1. Ni6Ca2P5 [#139], pressurized to 2 GPa: r²SCAN cell volume per atom 13.3 Å3/atom
2. ZnMg3O4 [#47], -1% [100] uniaxial strain: HSE06@PBE computed electronic band gap 4.96 eV
3. Hf2LaKO6 [#38]: GGA-PBEsol longest center-to-vertex distance in the O coordination polyhedron 2.082 angstrom
4. FeCoPdNi [Pmm2]: GGA-PBE magnetization M 1.38 μB/atom; vs observed: Fe0.25Co0.25Ni0.25Pd0.25 (alloy, Fm-3m): saturation moment per atom = 1.458 μB (50 K, isothermal magnetization curve)
5. RbCs3F4 [#65]: GGA-PBE Hill-averaged shear modulus GH 10.22 GPa, Young's modulus (Voigt–Reuss–Hill average) 26.47 GPa
6. LuAP [#155]: r²SCAN formation energy -3.41 eV per atom
7. HgCd3STe3 [#46]: DFT-LDA (remark: doubtful: the gap is so narrow that the bands may be crossed or inverted) computed electronic band gap 0.12 eV
8. Cs2LiAgCl4 [P4mm]: PW91 electron band mass 0.39 m_0
9. magnesium molybdate [#141], using the MgCrO4 cell parameters: HSE computed Eg^dir 4.983 eV; vs observed: unstrained MgMoO4 (C2/m): band gap = 4.97 eV (single crystal, optical absorption edge)
10. NdLu2CrSe6 [P21/m]: GGA-PBE cell volume per atom 24.2 Å3/atom
11. CdPbRb2Br6 [#123]: rVV10 computed electronic band gap 0.51 eV
12. CuRh3 [#47]: GGA-PBEsol density of states within about 0.2 eV of the Fermi energy 1.281 states/eV per atom, average electron speed at the Fermi level 2.842 10⁵ m/s, Hill-averaged shear modulus GH 122.4 GPa, Young's modulus (Voigt–Reuss–Hill average) 318.5 GPa, Poisson's ratio (Voigt–Reuss–Hill average) 0.301, longitudinal wave velocity of the polycrystalline aggregate 6.043 km s⁻¹
13. NdVO3 [Pm-3m], at 6 GPa: GGA-PBEsol magnetization M 0.71 μB/atom
14. AlB3N4 [#44]: PBEsol+D3 computed Eg^dir 2.937 eV
15. Co2LaTaN4 [I-4m2], at 6 GPa: GGA-PBEsol magnetization M 0.52 μB/atom
16. In2GaAl2P5 [R3m]: GFN1-xTB (tight binding) cell volume per atom 23.3 Å3/atom
17. Pb5C3Ge2 [#44]: DFT-LDA density of states within about 0.2 eV of the Fermi energy 0.086 states/eV per atom
18. cubic SrF2 [Fm-3m], +1.6% biaxial strain in the (110) plane: HSE06@PBE computed Eg^dir 9.040 eV
19. TiLi5P3 [#15]: GGA-PBE hole effective mass (harmonic mean over directions) 1.052 m_0
20. karrooite (magnesium dititanate) [#63], (100) plane strained biaxially by -1%: PET-OMAD-S (machine-learned potential) strain-induced change in total energy 1.910 meV atom⁻¹, mean biaxial stress (tension positive) -2.760 GPa
21. Ge2Sn3 [#166]: PET-OMat-S (machine-learned potential) cell volume per atom 31.7 Å3/atom
22. TiZr2O6 [C222]: r²SCAN formation energy -3.30 eV per atom
23. Na2Rb3Br5 [#139], pressurized to 4 GPa: GGA-PBE lattice parameter a 4.468 angstrom, lattice parameter c 31.10 angstrom, mass per unit volume 3.756 g/cc, average nearest-neighbour interatomic distance 3.034 angstrom, shortest Na nearest-neighbour distance 2.886 angstrom, longest center-to-vertex distance in the Na coordination polyhedron 3.163 angstrom
24. Si7C [#215], (111) plane strained biaxially by -0.8%: GFN1-xTB (tight binding) computed electronic band gap 0.00 eV
25. SnZnO2 [#25]: DFT-LDA (remark: doubtful: it includes the strain energy of another functional's geometry) formation energy -1.25 eV per atom
26. Lu2ScAlO6 [R-3], R-3 order with 36% unlike pairs: GGA-PBE computed electronic band gap 4.24 eV
27. V2TaNbO8 [#47]: GGA-PBE formation energy -2.45 eV per atom
28. Mg3GaN [Pm-3m]: GGA-PBEsol Poisson's ratio (Voigt–Reuss–Hill average) 0.211, longitudinal wave velocity of the polycrystalline aggregate 6.691 km s⁻¹, S-wave velocity of the polycrystalline material 4.051 km s⁻¹, Debye temperature ΘD from the average sound velocity 535.0 K
29. NbTi4N5 [#87], (001) plane strained biaxially by -3%: r²SCAN lattice parameter a 6.558 angstrom, lattice parameter c 4.337 angstrom, mass per unit volume 6.310 g/cc, average nearest-neighbour interatomic distance 2.050 angstrom, shortest Ti nearest-neighbour distance 2.033 angstrom, longest center-to-vertex distance in the Ti coordination polyhedron 2.169 angstrom
30. TiSi3O8 [#65], (100) plane strained biaxially by -1.6%: SCAN computed electronic band gap 2.43 eV
31. Ni4P3S5 [#146]: MACE-MPA-0 (machine-learned potential) formation energy -0.34 eV per atom
32. HfTi3O8 [Cmmm], +0.5% biaxial strain in the (001) plane: SevenNet-l3i5 (machine-learned potential) strain-induced change in total energy 0.562 meV atom⁻¹, mean biaxial stress (tension positive) 1.594 GPa